{"formula": "IrPt", "sg": "R-3m", "xc": "DFT (LDA)", "electronic density of states near the Fermi level (within about 0.2 eV) [states/eV per atom]": 1.352, "average Fermi velocity [10⁵ m/s]": 4.817}
{"formula": "ordered Mo0.25W0.75Te2", "sg": "Pm", "case": "uniaxial strain ∥ [100]: -3.6%", "xc": "PBE+D3(BJ)", "shortest Te–neighbor distance in the first coordination shell [Å]": 2.706}
{"formula": "CuLiFBr", "sg": "R3m", "xc": "PET-MAD-S 1.6 (machine-learned potential)", "bulk modulus [GPa]": 34}
{"formula": "V2ZrTaSi4", "sg": "Pmm2", "xc": "DFT-PBE", "electronic density of states near the Fermi level (within about 0.2 eV) [states/eV per atom]": 0.685}
{"formula": "Al4CuRh", "sg": "Cmmm", "case": "at p = 15 GPa", "xc": "DFT-PBE", "V/N [Å3/atom]": 15}
{"formula": "Rh5Gd", "sg": "P6/mmm", "case": "keeping the GdCo5 lattice", "xc": "DFT-PBEsol", "average distance from each atom to its closest neighbor [Å]": 2.466, "average distance from the Rh site to its first coordination shell [Å]": 2.407}
{"formula": "Hf2SrBaO6", "sg": "Pmm2", "xc": "DFT-PBE", "lattice constant a [Å]": 4.178, "lattice constant b [Å]": 8.356, "cell parameter along the c axis [Å]": 4.178, "mass per unit volume [g/cc]": 7.717, "average distance from each atom to its closest neighbor [Å]": 2.248}
{"formula": "CdGa2O4", "sg": "R3m", "case": "+4.5% shear strain between [1-100] and [0001]", "xc": "DFT-PBEsol", "computed band gap [eV]": 1.4, "experiment": "unstrained CdGa2O4 (Fd-3m): band gap = 3.5 eV (powder, diffuse reflectance)"}
{"formula": "BaNCTeCl", "sg": "P2_1/m", "case": "biaxially strained by -2.4% in the (100) plane", "xc": "DFT-PBE", "V/N [Å3/atom]": 28}
{"formula": "Ba2YTaF12", "sg": "C222", "case": "+1% uniaxial strain along [010]", "xc": "HSE06@PBE", "computed minimum direct energy gap [eV]": 7.350}
{"formula": "GaLi2", "sg": "P-62m", "xc": "rev-vdW-DF2", "remark": "doubtful", "electronic density of states near the Fermi level (within about 0.2 eV) [states/eV per atom]": 0.352}
{"formula": "Ti2NiCo3", "sg": "Amm2", "case": "keeping the Co3NiIn2 lattice", "xc": "TPSS", "total magnetic moment per atom [μB per atom]": 0.4}